At the GGA-PBE level, the (001) surface of HfNb2CN2 in Immm (9.4 Å film) shows a DOS within ~0.2 eV of EF of 0.361 states/eV per atom.
According to GGA-PBEsol, AgCu in P4/nmm has a DOS within ~0.2 eV of EF of 0.278 states/eV per atom and an average electron speed at the Fermi level of 10.89 10⁵ m/s.
According to r2SCAN+SOC, IrRh5 in C2/m has a DOS within ~0.2 eV of EF of 1.252 states/eV per atom.
According to GGA-PBE, the (11-20) surface of Au2CdHfSn2 in R3m (6.9 Å film) has a DOS within ~0.2 eV of EF of 0.671 states/eV per atom.
According to LDA, the (110) surface plane of NbO (niobium monoxide) in Pm-3m (thickness t = 6.9 Å) has a DOS within ~0.2 eV of EF of 0.749 states/eV per atom.
At the GGA-PBEsol level, the (001) surface plane of MnAs (manganese arsenide) in Pnma (thickness t = 6.0 Å) shows a DOS within ~0.2 eV of EF of 0.769 states/eV per atom, a degree of spin polarisation around EF of -32.15 % and a highest spin moment of any atom of 2.757 μB.
At the GGA-PBEsol level, the (110) surface plane of Li (lithium) in Im-3m (thickness t = 4.9 Å) shows a DOS within ~0.2 eV of EF of 0.513 states/eV per atom.
At the LDA level, InAl3(110) in Pmmm (thickness t = 7.2 Å) (remark: doubtful) shows a DOS within ~0.2 eV of EF of 0.493 states/eV per atom.
According to GGA-PBEsol, Pd5Cu2(100) in C2/m (thickness t = 5.5 Å) has a DOS within ~0.2 eV of EF of 1.439 states/eV per atom.
At the WC level, L12 LaPb3(111) in Pm-3m (thickness t = 8.6 Å) (remark: doubtful) shows a DOS within ~0.2 eV of EF of 0.500 states/eV per atom.
At the r²SCAN level, a 2D sheet of HfSeTe in P-3m1 (2-layer stack) shows a DOS within ~0.2 eV of EF of 0.147 states/eV per atom.
At the r²SCAN level, the (111) surface plane of YB6 (yttrium hexaboride) in Pm-3m (thickness t = 9.3 Å) shows a DOS within ~0.2 eV of EF of 0.073 states/eV per atom.
According to GGA-PBEsol, Ta5NbN6(10-10) in P-62m (thickness t = 9.0 Å) has a DOS within ~0.2 eV of EF of 0.460 states/eV per atom.
According to PW91, a (010) film of NiCu5 (about 11 Å thick) has a DOS within ~0.2 eV of EF of 0.409 states/eV per atom.
At the vdW-DF-cx level, Ni2GeSi in Pmn21 shows a DOS within ~0.2 eV of EF of 0.277 states/eV per atom.
According to GGA-PBE, NiAgCu2(010) in P21/m (thickness t = 7.9 Å) (remark: doubtful) has a DOS within ~0.2 eV of EF of 0.528 states/eV per atom.
According to GGA-PBEsol, ScCuSi in P-62m has a DOS within ~0.2 eV of EF of 0.200 states/eV per atom.
According to revPBE, FeO (iron(II) oxide) in P42/mmc (remark: not the ground state) has a DOS within ~0.2 eV of EF of 0.927 states/eV per atom, a degree of spin polarisation around EF of -68.72 % and a highest spin moment of any atom of 1.881 μB. Experimentally, FeO (Fm-3m) has an ordered moment of 4.03 μB (for Fe, for the composition Fe₀.₉₉O, at 8 K, by neutron diffraction, on a powder).
At the GGA-PBE level, V3Mn in Cmmm shows a DOS within ~0.2 eV of EF of 0.981 states/eV per atom and an average electron speed at the Fermi level of 3.675 10⁵ m/s.
At the GGA-PBEsol level, a thin (111)-oriented layer of YIn3 (t ≈ 11 Å, outermost In atoms replaced with Tl) (remark: doubtful) shows a DOS within ~0.2 eV of EF of 0.600 states/eV per atom.
According to revPBE, ZrTiSi2(010) in P21/m (thickness t = 3.7 Å) has a DOS within ~0.2 eV of EF of 0.697 states/eV per atom.
According to r²SCAN, TaNb2CN2(010) in Imm2 (thickness t = 6.6 Å) has a DOS within ~0.2 eV of EF of 0.538 states/eV per atom.
At the optB86b-vdW level, HfZrTaSe6 in Cm shows a DOS within ~0.2 eV of EF of 0.324 states/eV per atom.
At the r²SCAN level, Co2Cu2Al in Imm2 shows a DOS within ~0.2 eV of EF of 0.554 states/eV per atom, a degree of spin polarisation around EF of -48.94 % and a highest spin moment of any atom of 1.819 μB.
According to GGA-PBE, the (001) surface of rock-salt ScN in Fm-3m (13.4 Å film) has a DOS within ~0.2 eV of EF of 0.015 states/eV per atom.
According to r²SCAN, bcc vanadium has a DOS within ~0.2 eV of EF of 1.658 states/eV per atom and an average electron speed at the Fermi level of 4.141 10⁵ m/s.
According to GGA-PBEsol, the (010) surface of FeB-type HfSi in Pnma (3.8 Å film) has a DOS within ~0.2 eV of EF of 0.648 states/eV per atom.
At the optB88-vdW level, TiTaAl4(010) in Amm2 (thickness t = 7.7 Å) shows a DOS within ~0.2 eV of EF of 0.492 states/eV per atom.
According to GGA-PBEsol, C40 niobium disilicide has a DOS within ~0.2 eV of EF of 0.393 states/eV per atom.
At the GGA-PBE level, RuNiAl2 in P4/mmm shows a DOS within ~0.2 eV of EF of 0.348 states/eV per atom and an average electron speed at the Fermi level of 5.325 10⁵ m/s.
At the r²SCAN level, a thin (0001)-oriented layer of Ti (titanium) (~9 Å thick) shows a DOS within ~0.2 eV of EF of 1.603 states/eV per atom.
At the rev-vdW-DF2 level, the (100) surface of BaCu2As2 in I4/mmm (4.2 Å film) shows a DOS within ~0.2 eV of EF of 0.476 states/eV per atom.